barium magnesium zirconium selenide BaMgZrSe4 (P4/nbm), +1.6% biaxial strain in the (001) plane / hybrid DFT (HSE06) / calculated E_gap: 3.38 eV
tantalum copper germanide TaCuGe (P63/mmc) / hybrid DFT (HSE06) / calculated E_gap: 0.00 eV
lead germanide Pb3Ge5 (R3m) / hybrid DFT (HSE06) / calculated E_gap: 0.00 eV
Co4Zn intermetallic (I4/m), at 16 GPa / LDA (VWN) / calculated E_gap: 0.00 eV
stannite Cu2ZnGeSe4 (I-42m) / HSE03 / calculated E_gap: 0.64 eV; vs experiment: Cu2ZnGeSe4 (tetragonal): band gap 1.63 eV
WMo2Ru5 intermetallic (Fmm2) / DFT (LDA) / calculated E_gap: 0.00 eV
HfZrTiS6 (P3m1), +1.5% uniaxial strain along [11-20], other dimensions held / HSE06+D3(BJ) / calculated E_gap: 0.96 eV
Co2NiSi3P6 (C2), +2.4% biaxial strain in the (010) plane, other dimensions held / hybrid DFT (HSE06) (remark: doubtful) / calculated E_gap: 0.31 eV
magnesium cadmium oxide MgCd2O3 (P-3m1), +1.5% biaxial strain in the (0001) plane / hybrid DFT (HSE06) / calculated E_gap: 1.97 eV
SrMgZnAl intermetallic (F-43m), at 1.5 GPa / LDA+U / calculated E_gap: 0.00 eV
niobium boride NbB4 (P63/mmc) / hybrid DFT (HSE06) / calculated E_gap: 0.00 eV
Se2S (C2), +1% biaxial strain in the (010) plane / MGGAC / calculated E_gap: 2.30 eV
cubic BP, -2.4% uniaxial strain along [001] / DFT (LDA) / calculated E_gap: 0.73 eV; vs experiment: unstrained BP (F-43m): band gap 2.0 eV (298 K)
Sn2SeS3 (R-3m) / optPBE-vdW / calculated E_gap: 0.65 eV
NaLa2TaS2O4 (P1) / Hartree-Fock+SOC / calculated E_gap: 10.58 eV
Mg2Cd4S3Se3 (P3m1), at 3 GPa / DFT (LDA) / calculated E_gap: 0.93 eV
titanium gallium nitride Ti3GaN (Pm-3m) / vdW-DF3-opt1 / calculated E_gap: 0.00 eV
MgZr3Pt2AgAl2 (Amm2) / HSEsol / calculated E_gap: 0.00 eV
Mg2ScWO6 (R3) / WC / calculated E_gap: 0.00 eV
SrMgAu2Zn2 (P-3m1) / DFT (r2SCAN) / calculated E_gap: 0.00 eV
M'-YTaO4 (P2/c), +1% biaxial strain in the (100) plane / optB88-vdW / calculated E_gap: 4.09 eV; vs experiment: YTaO4 (P2/c): optical gap 5.1 eV (at an unstated temperature, from absorption and luminescence, on a powder)
scandium iron oxide ScFeO3 (R-3c) / vdW-DF-cx / calculated E_gap: 0.00 eV
fluorite-type SrCl2 (Fm-3m), -1.2% biaxial strain in the (111) plane / TASK / calculated E_gap: 7.83 eV; vs experiment: unstrained SrCl2 (Fm-3m): band gap 7.5 eV
calcium lanthanum vanadium oxide CaLa2VO6 (R-3) / M06-SX / calculated E_gap: 3.55 eV